When FeMn₂Ba₃O₉ in P3m1 is calculated with PBEsol+DMFT, the largest lasting magnetic moment of any d shell in the paramagnetic regime is 3.746 μ_B and the maximum instantaneous local moment of a d shell is 3.905 μ_B.
We ran PBEsol on Ni₂RuCo in Pmm2 (P4mm configuration) and found that its a-axis length is 2.535 Å, its lattice parameter b is 7.598 Å, its lattice parameter c is 6.934 Å, its mass per unit volume is 10.35 g/cm^3 and its average distance from each atom to its closest neighbor is 2.465 Å.
We ran revTPSS on OsMoTa₂ in Fm3̄m (+3% isotropic strain within the (111) plane) and found that its average DOS within approximately ±0.2 eV of the Fermi level is 0.262 states/eV per atom and its ⟨vF⟩ is 4.641 10⁵ m/s.
We ran M11 on BiAuCs₂ in Cmcm (-1.5% isotropic strain within the (100) plane) and found that its calculated energy band gap is 5.15 eV.
We ran MACE-MPA-0 (machine-learned potential) on SrSbS₄ in P1̄ (+1.5% isotropic strain within the (001) plane) and found that its total energy per atom referenced to zero strain is 0.867 meV atom⁻¹ and its average of the two in-plane principal stresses (tension taken as positive) is 0.316 GPa.
We ran PBE0 on Na₂KP in R3m and found that its calculated energy band gap is 1.16 eV.
We ran BEEF-vdW on Ni₄Ti₃ in I4/mmm and found that its E_f is -0.35 eV per atom.
When PtS in F4̄3m is calculated with rSCAN, the average DOS within approximately ±0.2 eV of the Fermi level is 0.869 states/eV per atom and the ⟨vF⟩ is 6.204 10⁵ m/s.
When HfSSe in C2/m (1.5 GPa) is calculated with vdW-DF2, the harmonic mean of the directional hole effective masses is 0.508 m₀.
When Cr3CP in Cmcm is calculated with r2SCAN, the total magnetic moment per atom is 0.70 μB/atom.
We ran r²SCAN+D3(BJ) on C₁₀Br₈N₂ in P2₁/c and found that its calculated energy band gap is 2.54 eV.
We ran AM05+SOC on La3Pd2O7 in I4/mmm and found that its average DOS within approximately ±0.4 eV of the Fermi level is 0.184 states/eV per atom.
We ran r²SCAN+D3(BJ) on NbTa₂TiS₈ in P2/m and found that its mass per unit volume is 5.449 g/cm^3, its average distance from each atom to its closest neighbor is 2.448 Å, its a-axis length is 5.847 Å, its lattice parameter b is 3.374 Å, its lattice parameter c is 11.73 Å and its lattice parameter β (conventional cell) is 90.06 deg.
We ran M05-2X on InSbSSe2 in P3m1 (+0.5% uniaxial strain along [11-20]) and found that its calculated direct gap Eg,dir is 2.864 eV and its median optical transition energy E_med is 5.880 eV.
When CoPdNi in Imm2 (-0.8% biaxial strain in the (001) plane) is calculated with EAM (force field), the total energy per atom referenced to zero strain is 1.170 meV atom⁻¹ and the average of the two in-plane principal stresses (tension taken as positive) is -1.879 GPa.
We ran LDA on GaNi₃Pt₄ in I4/mmm and found that its average DOS within approximately ±0.2 eV of the Fermi level is 1.308 states/eV per atom, its spin polarization around the Fermi energy is -33.86 % and its maximum site-projected spin moment is 0.586 μ_B.
When SnBr₂I₂ in C2/c (1 GPa) is calculated with HSE06+D3(BJ), the calculated direct gap Eg,dir is 2.941 eV.
We ran PET-OMat-S (machine-learned potential) on Ir₂YSi₂ in P4/nmm and found that its cell volume per atom is 16.8 A^3/atom. In the lab, it shows a volume of 16.12 Å³/atom (293 K, diffraction).
When Ge₂CdBi₂ in I4/mmm is calculated with LDA, the E_f is 0.20 eV per atom.
We ran PET-OMat-S (machine-learned potential) on Ga₂In₃P₂Sb₃ in R3m (remark: without LO-TO splitting) and found that its highest phonon wavenumber at q = 0 (without LO–TO splitting) is 295 cm-1.
When TaLaSrBaO₆ in Cm (-1.5% axial strain in the [001] direction) is calculated with MACE-MPA-0 (machine-learned potential), the cell volume per atom is 16.0 A^3/atom.
We ran GFN1-xTB (tight binding) on MoWSSe₃ in P2₁/m (1.5 GPa) and found that its cell volume per atom is 18.3 A^3/atom.
When AgInGa5 in P4/mmm (-1.2% biaxial strain in the (110) plane) is calculated with PBEsol, the average DOS within approximately ±0.2 eV of the Fermi level is 0.384 states/eV per atom, the total energy per atom referenced to zero strain is -0.616 meV atom⁻¹ and the average of the two in-plane principal stresses (tension taken as positive) is -0.081 GPa.
We ran r2SCAN on BaNa₂SiSe₄ in I4̄2m and found that its cell volume per atom is 28.1 A^3/atom.
When Ti3Co4Cu in R-3m is calculated with EAM (force field) (remark: without LO-TO splitting), the highest phonon wavenumber at q = 0 (without LO–TO splitting) is 287 cm-1.
When NiPtRhMn in Pmmm is calculated with SevenNet-0 (machine-learned potential), the E_f is -0.22 eV per atom.
When Co₄ZnMgS₈ in F4̄3m (-3% biaxial strain in (111), no Poisson relaxation) is calculated with r2SCAN, the total energy per atom referenced to zero strain is 26.81 meV atom⁻¹ and the average of the two in-plane principal stresses (tension taken as positive) is -9.222 GPa.
When Zn₂LaSrSi₂ in P3̄m1 (+2.25% biaxial strain in (0001), no Poisson relaxation) is calculated with r2SCAN, the average DOS within approximately ±0.2 eV of the Fermi level is 0.375 states/eV per atom, the total energy per atom referenced to zero strain is 12.59 meV atom⁻¹ and the average of the two in-plane principal stresses (tension taken as positive) is 3.800 GPa.
We ran r2SCAN on moissanite-6H (SiC) (initial space group P63mc, form 2) and found that its E_f is -0.36 eV per atom. Experimentally, SiC (P63mc) has a formation enthalpy of -63.5 kJ/mol (6H).
When Fe₅Hf₄Sc in P4/mmm is calculated with MACE-MPA-0 (machine-learned potential), the cell volume per atom is 15.4 A^3/atom.
When Sn4CGe3 in P3m1 (+1.8% shear strain between [0001] and [1-100]) is calculated with r2SCAN, the average distance from each atom to its closest neighbor is 2.450 Å, the minimum distance from Ge to its nearest neighbors is 2.497 Å and the maximum distance from Ge to its first-shell neighbors is 2.670 Å.
When Cu₆TiZr₂Hf₃ in Cmm2 (constrained to the Hf₃Zr₂TiAg₆ lattice) is calculated with HSE06, the calculated energy band gap is 0.00 eV.